Computed values

NbW (P4/nmm) by r2SCAN meta-GGA => volume 16.9 Å³/atom
Sc2Sb2SeTe5 (Cm) by PBE+D3(BJ) => volume 29.3 Å³/atom
Ru, biaxially strained by +0.75% in the (10-10) plane by r2SCAN meta-GGA => volume 13.7 Å³/atom; vs lab value: unstrained Ru (P63/mmc): volume = 13.55 Å³/atom (diffraction)
rhenium boride ReB4 (Immm) by MACE-MPA-0 (machine-learned potential) => volume 8.4 Å³/atom
scandium indium aluminum nitride Sc2InAlN4 (C2/m), uniaxial strain ε = +0.8% along [100] by GGA-PBEsol => volume 11.0 Å³/atom
yttrium scandium tantalum oxide YScTa2O8 (P2), uniaxial strain ε = +1% along [010] by GGA-PBEsol => volume 12.1 Å³/atom
molybdenum boride Mo5B6 (Cmmm) by GGA-PBEsol => volume 9.7 Å³/atom
fluorite-type CoSi2 (Fm-3m) by DFT-LDA => volume 12.3 Å³/atom; vs lab value: volume = 12.87 Å³/atom (diffraction)